First-principles data

compound  symmetry  case  method  remark  result  observed
MoWSe4  -  atomically thin sheet, biaxially strained in plane by +3%  GGA-PBEsol  -  ionization energy 5.40 eV  -
4H-Ag  -  -  r²SCAN  -  density of states within about 0.2 eV of the Fermi energy 0.267 states/eV per atom; mean Fermi speed 14.28 10⁵ m/s; ΔE relative to R-3m 0.53 meV/atom  -
ZrSe2  P-3m1, #164  -  r²SCAN+rVV10  -  calculated energy band gap 0.60 eV  band gap = 1.2 eV
SiO2  R32  -  HSE06@PBE  -  calculated direct gap Eg,dir 7.384 eV  SiO2 (P42/mnm): optical gap = 8.75 eV (single crystal, 290 K, optical absorption threshold)
InSb-I  -  [110] axis strained uniaxially by -1%  GGA-PBE  -  density 5.402 g/cc; average distance from each atom to its closest neighbor 2.866 angstrom; shortest center-to-vertex distance in the Sb coordination polyhedron 2.866 angstrom; longest Sb–X distance (X = first-shell neighbor) 2.872 angstrom; mean strain normal to the load axis 0.277 %  unstrained InSb (F-43m): density = 5.77 g/cm³ (300 K)
Ag2Li7N3  R-3m, #166  +1.8% [1-100]/[0001] shear strain  PET-OMat-S (machine-learned potential)  -  strain energy 0.257 meV/atom; shear stress 0.397 GPa  -
GaBN2  R3m, #160  P = 20 GPa  MS2  -  calculated energy band gap 2.72 eV  -
MgO  Fm-3m, #225  -  rVV10  -  Voigt–Reuss–Hill shear modulus 118.7 GPa; aggregate Young's modulus Y (VRH) 282.4 GPa; Hill-averaged Poisson ratio 0.190  shear modulus = 131 GPa (periclase, 298 K, isotropic aggregate (VRH)), Young's modulus = 303.4 GPa (ceramic), Poisson's ratio = 0.18 (cubic)
VMoTi2Si4  Pmm2, #25  +3% (010) biaxial strain, out-of-plane dimension fixed  GGA-PBE  -  density of states within about 0.2 eV of the Fermi energy 0.693 states/eV per atom; strain energy 23.26 meV/atom; half-trace of the in-plane stress tensor (compression negative) 7.960 GPa  -
TiMoS2Te2  P3m1  -  DFT-LDA  doubtful: it includes the strain energy of another functional's geometry  E_form -0.81 eV atom⁻¹  -
AlGa5Sb6  C222, #21  -  GGA-PBE  -  longest Al–X distance (X = first-shell neighbor) 2.697 angstrom  -
Ti2PbSrO6  I-42m, #121  -  GGA-PBEsol  doubtful  orientationally averaged effective hole mass (harmonic average) 1.039 m0  -
WTaN2  Pmm2, #25  (001) in-plane biaxial strain of +1.5%  GGA-PBE  -  cell volume per atom 10.8 A^3/atom  -
TiNbN2  P4/mmm  +1% uniaxial strain along [100]  GGA-PBE  doubtful  strain energy 0.717 meV/atom  -
SnTiBa2O6  P4/mmm, #123  (001) in-plane biaxial strain of +1.6%  SCAN  -  calculated direct gap Eg,dir 3.136 eV  -
MnP-type PdGe  Pnma, #62  -  GGA-PBEsol  without LO-TO splitting  highest phonon wavenumber at q = 0 (without LO–TO splitting) 241 cm⁻¹  -